How well do first-principles methods describe monoclinic W18O49?

### Volume
| source | value | notes |
|---|---|---|
| measured | 13.13 Å³/atom | diffraction |
| measured | 13.16 Å³/atom | diffraction |
| LDA | 12.9 Å³/atom | calculated |
| BLYP | 13.81 Å³/atom | calculated |
| rVV10 | 13.68 Å³/atom | calculated |
| r²SCAN0 | 12.9 Å³/atom | calculated |
| PBE0 | 13.06 Å³/atom | calculated |
| HSEsol | 12.87 Å³/atom | calculated |
| RPBE | 13.72 Å³/atom | calculated |
| PBEsol | 13.16 Å³/atom | calculated |
| r²SCANh | 13.06 Å³/atom | calculated |
| PBE | 13.49 Å³/atom | calculated |
| rev-vdW-DF2 | 13.34 Å³/atom | calculated |
| vdW-DF2 | 14.04 Å³/atom | calculated |
| HSE06 | 13.06 Å³/atom | calculated |
| r2SCAN | 13.17 Å³/atom | calculated |

### Formation energy
| source | value | notes |
|---|---|---|
| measured | -13800 kJ/mol, or -2.13 eV/atom | formation enthalpy, monoclinic |
| PBEsol | -2.212 eV/atom | calculated |
| B3LYP | -2.302 eV/atom | calculated |
| PBE | -2.151 eV/atom | calculated |
| vdW-DF2 | -2.48 eV/atom | calculated |
| HSE06+D3 | -2.011 eV/atom | calculated |
| BLYP | -2.323 eV/atom | calculated |
| PBE+D3 | -2.13 eV/atom | calculated |
| PBE0 | -2.086 eV/atom | calculated |
| r2SCAN | -2.3 eV/atom | calculated |
| BEEF-vdW | -2.117 eV/atom | calculated |
| LDA | -2.486 eV/atom | calculated |
| HSE06 | -2.089 eV/atom | calculated |
| BEEF-vdW, with its ensemble's spread | -2.117 eV/atom | calculated |
| r²SCAN+rVV10, corrected for spin-orbit coupling | -2.307 eV/atom | calculated |

### Density
| source | value | notes |
|---|---|---|
| measured | 7.78 g/cm³ | γ-tungsten oxide (WO2.72), monoclinic, X-ray |
| measured | 7.7 g/cm³ | single crystal, whiskers |
| r2SCAN | 7.7 g/cm³ | calculated |
| r²SCAN+U+rVV10 | 7.71 g/cm³ | calculated |
| r²SCAN+U | 7.66 g/cm³ | calculated |